DFT (LDA) predicts that YFe2CoH6 [Amm2] has a crystallographic density Dx of 6.326 g/cc, an avg. NN distance rNN of 1.672 Å, an a of 4.292 Å, a cell parameter along the b axis of 3.363 Å, a lattice parameter c of 9.659 Å and an average distance from the Fe site to its first coordination shell of 1.757 Å.

DFT (r2SCAN) predicts that Sr2OBr2 [Cmmm] has a crystallographic density Dx of 4.361 g/cc, an avg. NN distance rNN of 2.795 Å, an a of 5.500 Å, a cell parameter along the b axis of 13.62 Å, a lattice parameter c of 3.568 Å and a mean bond length between the Br site and its 12 nearest neighbours of 3.458 Å.

DFT-PBE gives beta-Zn2P2O7 [C2/m] a crystallographic density Dx of 4.099 g/cc, an avg. NN distance rNN of 1.634 Å, an a of 6.686 Å, a cell parameter along the b axis of 8.379 Å, a lattice parameter c of 4.570 Å and an angle between the a and c axes of the conventional cell of 105.4 °. When Zn2P2O7 (α, C2/c) is measured, the density is 4.1 g/cm³ (directly measured density).

DFT-PBEsol gives Pb4TiRuTa2O12 [I4/mmm] a crystallographic density Dx of 10.03 g/cc, an avg. NN distance rNN of 2.107 Å, an a of 5.632 Å, a lattice parameter c of 16.00 Å and a mean bond length between the Ti site and its 6 nearest neighbours of 1.971 Å.

DFT-PBE predicts that BaMnAsBi [I4/mmm] has a crystallographic density Dx of 6.839 g/cc, an avg. NN distance rNN of 2.962 Å, an a of 4.436 Å, a lattice parameter c of 23.50 Å and a mean bond length between the As site and its 4 nearest neighbours of 2.587 Å.

DFT-PBE gives TaCrCN [Pmm2] a crystallographic density Dx of 10.96 g/cc, an avg. NN distance rNN of 2.110 Å, an a of 2.764 Å, a cell parameter along the b axis of 2.888 Å, a lattice parameter c of 4.917 Å and a mean bond length between the Cr site and its 6 nearest neighbours of 2.115 Å.

DFT-PBEsol predicts that Ba3HfZr2O9 [Cmmm] has a crystallographic density Dx of 6.998 g/cc, an avg. NN distance rNN of 2.252 Å, an a of 5.898 Å, a cell parameter along the b axis of 17.69 Å, a lattice parameter c of 4.170 Å and a mean bond length between the Zr site and its 5 nearest neighbours of 2.089 Å.

DFT-PBE gives ZrW3O8 [P-4m2] a crystallographic density Dx of 8.826 g/cc, an avg. NN distance rNN of 2.015 Å, an a of 4.009 Å, a lattice parameter c of 9.024 Å and a mean bond length between the W site and its 6 nearest neighbours of 2.040 Å.

DFT-PBEsol gives AlPt3 [Pm-3m] a crystallographic density Dx of 17.49 g/cc, an avg. NN distance rNN of 2.739 Å, an a of 3.874 Å and a mean bond length between the Al site and its 12 nearest neighbours of 2.739 Å. When it is measured, a = 3.876 Å (Cu3Au type). When AlPt3 (phase not stated) is measured, the density is 17.453 g/cm³ (X-ray).

DFT-PBE gives Cu5ClBr4 [I4/mmm] a crystallographic density Dx of 5.795 g/cc, an avg. NN distance rNN of 2.583 Å, an a of 3.813 Å, a lattice parameter c of 26.52 Å and a mean bond length between the Cu site and its 6 nearest neighbours of 2.682 Å.

r²SCAN+D3(BJ) predicts that AlB3Sb4 [C2/m] has a crystallographic density Dx of 5.671 g/cc, an avg. NN distance rNN of 2.223 Å, an a of 26.24 Å, a cell parameter along the b axis of 3.664 Å, a lattice parameter c of 6.661 Å and an angle between the a and c axes of the conventional cell of 91.94 °.

rev-vdW-DF2 predicts that Ge2SbAsS5 [P3m1] has a crystallographic density Dx of 4.369 g/cc, an avg. NN distance rNN of 2.644 Å, an a of 3.791 Å, a lattice parameter c of 15.34 Å and an average distance from the S site to its first coordination shell of 2.700 Å.

DFT-PBE predicts that Ag2IBr [Imma] has a crystallographic density Dx of 6.489 g/cc, an avg. NN distance rNN of 2.944 Å, an a of 5.983 Å, a cell parameter along the b axis of 6.020 Å and a lattice parameter c of 24.02 Å.

DFT-PBEsol gives Al4PN3 [P-43m] a crystallographic density Dx of 2.976 g/cc, an avg. NN distance rNN of 1.992 Å, an a of 4.656 Å and a mean bond length between the Al site and its 4 nearest neighbours of 2.022 Å.

DFT (LDA) gives Ba4MoWCr2O12 [I4/mmm] (remark: not the ground state) a crystallographic density Dx of 7.684 g/cc, an avg. NN distance rNN of 2.095 Å, an a of 5.589 Å, a lattice parameter c of 15.57 Å and a mean bond length between the Ba site and its 12 nearest neighbours of 2.783 Å.

DFT-PBEsol predicts that NiGe [P63/mmc] has a crystallographic density Dx of 8.005 g/cc, an avg. NN distance rNN of 2.407 Å, an a of 3.600 Å, a lattice parameter c of 4.854 Å and a d_min(Ni–any atom) of 2.407 Å.

DFT-PBE predicts that wurtzite GaP has a crystallographic density Dx of 4.011 g/cc, an avg. NN distance rNN of 2.381 Å, an a of 3.880 Å, a lattice parameter c of 6.394 Å and a d_min(Ga–any atom) of 2.381 Å. In the lab, GaP (P63mc) shows a = 3.839, c = 6.34 Å (nanostructure, powder X-ray diffraction). In the lab, GaP (cubic -43m, F-43m) shows a density of 4.13 g/cm³.

DFT-PBEsol predicts that Ba3Sc2O6 [I4/mmm] has a crystallographic density Dx of 5.503 g/cc, an avg. NN distance rNN of 2.198 Å, an a of 4.122 Å, a lattice parameter c of 21.23 Å and a mean bond length between the Sc site and its 5 nearest neighbours of 2.064 Å.

DFT-PBEsol predicts that TaZrTi2O8 [Cmm2] has a crystallographic density Dx of 6.044 g/cc, an avg. NN distance rNN of 1.979 Å, an a of 6.628 Å, a cell parameter along the b axis of 6.715 Å, a lattice parameter c of 6.122 Å and a mean bond length between the Ta site and its 6 nearest neighbours of 1.995 Å.

DFT (r2SCAN) predicts that AgCuPdBi [F-43m] has a crystallographic density Dx of 11.22 g/cc, an avg. NN distance rNN of 2.860 Å, an a of 6.605 Å and a mean bond length between the Bi site and its 8 nearest neighbours of 2.860 Å.

DFT-PBE predicts that A15 Nb3Ga has a crystallographic density Dx of 8.322 g/cc, an avg. NN distance rNN of 2.667 Å, an a of 5.181 Å and a mean bond length between the Ga site and its 12 nearest neighbours of 2.896 Å. Experiment gives Nb3Ga (Pm-3n) a = 5.17 Å (annealed).

DFT-PBE gives Li2NbTaO6 [R-3] (R-3 ordered phase, 100% dissimilar pairs) a crystallographic density Dx of 5.544 g/cc, an avg. NN distance rNN of 1.960 Å, an a of 5.250 Å and a lattice parameter c of 28.89 Å.

rev-vdW-DF2 gives ZrSSe [P-3m1] a crystallographic density Dx of 4.710 g/cc, an avg. NN distance rNN of 2.608 Å, an a of 3.710 Å, a lattice parameter c of 11.96 Å and a mean bond length between the Zr site and its 6 nearest neighbours of 2.632 Å.

PBE+D3(BJ) gives ScAsSe2Te [R3m] a crystallographic density Dx of 5.605 g/cc, an avg. NN distance rNN of 2.713 Å, an a of 3.873 Å, a lattice parameter c of 27.73 Å and a mean bond length between the As site and its 6 nearest neighbours of 2.840 Å.